Computed values

Task: estimate the hybrid DFT (HSE06) result for diamond-cubic Ge [Fd-3m, no. 227].
Answer: theoretical smallest direct gap 0.77 eV

Task: estimate the DFT (r2SCAN) result for tetragonal OsSc2Zn [P4/mmm, no. 123].
Answer: magnetic moment 0.00 Bohr magnetons per atom

Q: What does phonons alone in PBEsol, with the spins held in order, at 300 K give for CsCl-type FeRh?
A: The electron MFP for e-ph scattering ℓ_e-ph(300 K) is 67.1 nm and the phonon-limited electrical resistivity at 300 K is 3.41 uOhm cm.

Q: What does r²SCAN, from the Fermi surface give for orthorhombic AlB4Lu [Pbam, no. 55]?
A: The mean plasma energy ħω_p is 4.09 eV.

Task: estimate the Meep, on r²SCAN+rVV10 result for orthorhombic RuSb [Pnma, no. 62].
Answer: wire-grid polarisation extinction ratio for 365 nm light 29.7 dB and wire-grid transmission for the passed polarisation at 365 nm 65 %

Q: What does Ziman's formula (on r²SCAN's electron-phonon coupling, with PBEsol's spin-orbit correction) give for trigonal InSbSn [P3m1, no. 156]?
A: The (1/ρ)(dρ/dT) of the phonon-limited resistivity at 300 K in r2SCAN with any SOC correction is 0.342 % per K.

Task: estimate the hybrid DFT (HSE06) result for orthorhombic Cu3S2Se2Ta [Cmm2, no. 35].
Answer: magnetic moment 0.00 Bohr magnetons per atom

Q: What does phonons alone in r²SCAN, at 300 K give for CaTiPd6 [P4/mmm]?
A: The electronic mean free path ℓ at T = 300 K from r²SCAN, with any spin–orbit coupling correction included is 8.7 nm and the resistivity due to phonon scattering at 300 K, calculated with the r2SCAN functional and any correction for spin-orbit interaction is 24.74 uOhm cm.

Q: What does DFT (r2SCAN) give for Ga2BiP [I-42d] (remark: without spin-orbit coupling)?
A: The theoretical energy band gap is 0.14 eV.

Experimentally, O4SiTh (P21/c) has a volume of 12.34 Å³/atom (100 K, diffraction).
Task: estimate the DFT (r2SCAN) result for huttonite (O4SiTh).
Answer: average volume per atom 12.4 Å³ per atom

Q: What does hybrid DFT (HSE06) give for monoclinic In5KS8 [Cm, no. 8]?
A: The valence-band N_v*K* at the HSE06 level is 4.8, the HSE06 hole effective mass along the lightest direction is 0.54 m_e, the m_h* in the heaviest direction (HSE06) is 4.22 m_e, the smallest HSE06-calculated vertical energy distance from the hole band to the next band near the VB edge is 0.08 eV, the assured valence-band Fermi surface complexity factor N_v*K* from HSE06 is 3.9 and the assured valence-band density of states effective mass at the HSE06 level is 2.53 m_e.

Q: What does r²SCAN+rVV10 give for KTlSiSe3 [C2/m]?
A: The magnetic moment is 0.00 Bohr magnetons per atom.